Computed values

BiSbSe2S (P3m1) / r²SCAN+rVV10 / lowest optical phonon frequency at Γ 44 cm-1 / highest optical phonon frequency for q → 0 including the nonanalytic term 253 cm-1 / mean polar phonon frequency 60 cm-1
BaSnH (Cmcm) / r²SCAN / unscreened plasma frequency ωp from the r²SCAN functional 3.07 eV / line resistivity at 8 nm linewidth and 300 K (square cross-section, r2SCAN) 46.6 μΩ cm / phonon-limited resistivity at 77 K from the Ziman formula (r2SCAN) 14.89 μΩ cm / temperature coefficient of the phonon-limited resistivity at 300 K 0.35 % per K / τ_Drude (300 K, r2SCAN) 7.9 fs / maximum-to-minimum directional resistivity ratio from the r²SCAN functional 5.16
AcPt2Be2C (I4/mmm) / GGA-PBEsol / total magnetic moment per atom 0.0 Bohr magnetons per atom
CaNiAs (P63/mmc) / r²SCAN / E_form -0.9 eV atom⁻¹
LaAlSi (P63/mmc) / r²SCAN / volume 23 A^3/atom
YBiSb2O8 (C2) / r²SCAN / maximum thickness-extensional electromechanical coupling k_t² 1.3 % / maximum longitudinal piezoelectric coefficient d33 4.8 pC/N / piezoelectric coefficient e33 along the direction of its maximum 0.67 C/m² / maximum e31,f 0.67 C/m² / maximum longitudinal piezoelectric voltage coefficient 28.7 mV m/N / maximum energy harvesting figure of merit e31,f²/ε 2.5 GPa
SbCl5 (P63/mmc) / r²SCAN+rVV10 / total magnetic moment per atom 0.0 Bohr magnetons per atom
ordered Ba0.5Sr0.5Al4 (P4/mmm) / r²SCAN / α_sol (flat surface) 40 % / LSPR quality factor −ε′/ε″ (λ = 633 nm) 0.00 / power reflection coefficient at 633 nm 60 % / visible light transmission (VLT) at 10 nm film thickness 13 % / polarization contrast in reflectance at 633 nm 1 points
AlTeI (P63mc) / DD-r²SCANH with spin-orbit coupling / theoretical band gap Eg 2.7 eV
Ta2Te (P4/nmm) / r²SCAN+D4, from the Fermi surface / average plasma frequency ωp 2.28 eV
wurtzite MgS (P63mc) / r²SCAN / crystallographic density Dx 2.06 g cm⁻³ / formation energy ΔEcp relative to the most competing phases 23 meV atom⁻¹ / cohesive energy (E_coh) 3.99 eV atom⁻¹ [experiment: MgS (Fm-3m): cohesive energy = 4.04 eV per atom (with the zero-point energy taken out); MgS (cubic, Fm-3m): density = 2.68 g/cm³ (298 K)]
Pb2TeI2 (R-3m), carriers: electrons / a calculation of masses (PBEsol's bands fitted to HSE06's, with spin-orbit coupling) / smallest HSE06 direct gap between the first and second conduction bands near the band edge 1.25 eV / smallest HSE06 direct gap between the first and second conduction bands near the band edge (up to 5 eV) 1.25 eV